rock-salt BaO, -0.5% biaxial strain in the (001) plane by PBEsol (remark: doubtful: two programs disagree under PBEsol; without LO-TO splitting) => maximum zone-center phonon frequency (no LO-TO splitting) 109 1/cm; vs experiment: unstrained BaO (Fm-3m): highest zone-centre phonon = 146 cm⁻¹ (infrared TO mode)
BaO8Si2Sr2Zn in P-3m1, -2.25% biaxial strain in the (11-20) plane, other dimensions held by PBEsol (remark: without LO-TO splitting) => maximum zone-center phonon frequency (no LO-TO splitting) 1033 1/cm
CsRb3Sr2Ca2As4 in Fmm2, at 0.5 GPa by r2SCAN (remark: without LO-TO splitting) => maximum zone-center phonon frequency (no LO-TO splitting) 211 1/cm
AlBiBrS4Sb in Cm by r2SCAN+D3(BJ) (remark: without LO-TO splitting) => maximum zone-center phonon frequency (no LO-TO splitting) 369 1/cm
orthorhombic Br3CsPb in Pnma, +1.6% uniaxial strain along [010], other dimensions held by PBEsol (remark: without LO-TO splitting) => maximum zone-center phonon frequency (no LO-TO splitting) 144 1/cm
LiTaOsSn in F-43m by PET-OMat-S (machine-learned potential) (remark: without LO-TO splitting) => maximum zone-center phonon frequency (no LO-TO splitting) 396 1/cm
AlAs3In3Sb in Pmm2, at 2 GPa by LDA (remark: without LO-TO splitting) => maximum zone-center phonon frequency (no LO-TO splitting) 347 1/cm
Sr2Bi2O7 in Imma, -1.6% uniaxial strain along [001] by CHGNet 0.3.0 (machine-learned potential) (remark: without LO-TO splitting) => maximum zone-center phonon frequency (no LO-TO splitting) 576 1/cm
H6IrPbRb in P3m1 by LDA (remark: without LO-TO splitting) => maximum zone-center phonon frequency (no LO-TO splitting) 2043 1/cm
Ir2LaZr2 in I4/mmm, at 3 GPa by r2SCAN (remark: without LO-TO splitting) => maximum zone-center phonon frequency (no LO-TO splitting) 233 1/cm
Hg3S4Zn in Amm2, at 2 GPa by PET-OMat-S (machine-learned potential) (remark: without LO-TO splitting) => maximum zone-center phonon frequency (no LO-TO splitting) 300 1/cm
Ni7Ag in Fm-3m by r2SCAN (remark: without LO-TO splitting) => maximum zone-center phonon frequency (no LO-TO splitting) 315 1/cm
Ruddlesden-Popper Sr3Fe2O6 in I4/mmm, +4.5% shear strain between [001] and [110] by PET-OMat-S (machine-learned potential) (remark: not the ground state; without LO-TO splitting) => maximum zone-center phonon frequency (no LO-TO splitting) 625 1/cm
Co2Ge2Lu in I4/mmm, -3% uniaxial strain along [001] by PBEsol (remark: without LO-TO splitting) => maximum zone-center phonon frequency (no LO-TO splitting) 320 1/cm
PtBiTe in Pmn21, +1.6% uniaxial strain along [001] by PET-OMAD-S (machine-learned potential) (remark: without LO-TO splitting) => maximum zone-center phonon frequency (no LO-TO splitting) 158 1/cm
Sr2ZnO2Br2 in C2/m by MACE-MPA-0 (machine-learned potential) (remark: without LO-TO splitting) => maximum zone-center phonon frequency (no LO-TO splitting) 659 1/cm
AlGa3N3Sb in Cm, +2.4% biaxial strain in the (001) plane, other dimensions held by r2SCAN (remark: without LO-TO splitting) => maximum zone-center phonon frequency (no LO-TO splitting) 567 1/cm
CGe3Si2 in Imm2, +1% biaxial strain in the (001) plane, other dimensions held by HSE06 (remark: without LO-TO splitting) => maximum zone-center phonon frequency (no LO-TO splitting) 657 1/cm
CuAu-ordered CuGaS2 in P-4m2 by r2SCAN (remark: without LO-TO splitting) => maximum zone-center phonon frequency (no LO-TO splitting) 340 1/cm; vs experiment: CuGaS2 (chalcopyrite, I-42d): highest zone-centre phonon = 372 cm⁻¹ (Raman spectroscopy)
Zn2LaCu in F-43m by MACE-MPA-0 (machine-learned potential) (remark: without LO-TO splitting) => maximum zone-center phonon frequency (no LO-TO splitting) 147 1/cm
CrRbSe2 in R3m by PBEsol (remark: without LO-TO splitting) => maximum zone-center phonon frequency (no LO-TO splitting) 258 1/cm
Hg2SbI2 in P-1 by rVV10 (remark: without LO-TO splitting) => maximum zone-center phonon frequency (no LO-TO splitting) 164 1/cm
GaAl3P3Sb in P3m1 by rev-vdW-DF2 (remark: without LO-TO splitting) => maximum zone-center phonon frequency (no LO-TO splitting) 432 1/cm
PSnSr in P4/nmm by PBEsol (remark: without LO-TO splitting) => maximum zone-center phonon frequency (no LO-TO splitting) 346 1/cm
CMgScSnTi in Pmmm by HSE06 (remark: without LO-TO splitting) => maximum zone-center phonon frequency (no LO-TO splitting) 608 1/cm
BaCuIn3 in I-4m2 by MACE-MPA-0 (machine-learned potential) (remark: without LO-TO splitting) => maximum zone-center phonon frequency (no LO-TO splitting) 151 1/cm
TiClI3 in P63mc, at 3 GPa by optB88-vdW (remark: without LO-TO splitting) => maximum zone-center phonon frequency (no LO-TO splitting) 457 1/cm
As2In5Sb3 in C2 by PBEsol (remark: without LO-TO splitting) => maximum zone-center phonon frequency (no LO-TO splitting) 209 1/cm
CaFe2O4-type In2O4Sr, -1.6% biaxial strain in the (001) plane by r2SCAN (remark: without LO-TO splitting) => maximum zone-center phonon frequency (no LO-TO splitting) 604 1/cm
CuGaIrPd in F-43m, -2% biaxial strain in the (001) plane by HSE06 (remark: without LO-TO splitting) => maximum zone-center phonon frequency (no LO-TO splitting) 226 1/cm
In2S4Te in C2/m by HSE06+D3 (remark: without LO-TO splitting) => maximum zone-center phonon frequency (no LO-TO splitting) 360 1/cm
KNaLiSb in R3m by PBEsol (remark: without LO-TO splitting) => maximum zone-center phonon frequency (no LO-TO splitting) 308 1/cm